PET-OMAD-S (machine-learned potential) run on alpha-GaPO4 (P3121), ε_[11-20] = -1.5%, uniaxial finished: volume = 12.9 Å³/atom; vs observed: unstrained GaPO4 (P3121): volume = 12.74 Å³/atom (293 K, diffraction)
MACE-MPA-0+D3(BJ) (machine-learned potential) run on TaNb3Sb4 (Pmm2) finished: volume = 20.8 Å³/atom
PBEsol run on ordered In0.5Ga1.5O3 (R-3), R-3 chemical order, 12% hetero-pairs finished: volume = 10.5 Å³/atom
PET-OMat-S+D3(BJ) (machine-learned potential) run on Ga3PAsSb (Imm2), under biaxial strain of +0.5% in the (001) plane finished: volume = 24.0 Å³/atom
PBEsol run on TiMoH (Amm2), under biaxial strain of -1.6% in the (001) plane finished: volume = 11.1 Å³/atom
r2SCAN+D3(BJ) run on matlockite-type BiOBr, ε_[100] = +1.5%, uniaxial finished: volume = 21.0 Å³/atom; vs observed: unstrained BiOBr (P4/nmm): volume = 20.64 Å³/atom (diffraction)
PET-OMat-S (machine-learned potential) run on fluorite-type AuAl2, P = 6 GPa finished: volume = 17.6 Å³/atom; vs observed: AuAl2 (Fm-3m) at ambient pressure: volume = 18.00 Å³/atom (diffraction)
PET-OMat-S (machine-learned potential) run on FeCo3Ni (Cm), under biaxial strain of -0.75% in the (001) plane finished: volume = 10.9 Å³/atom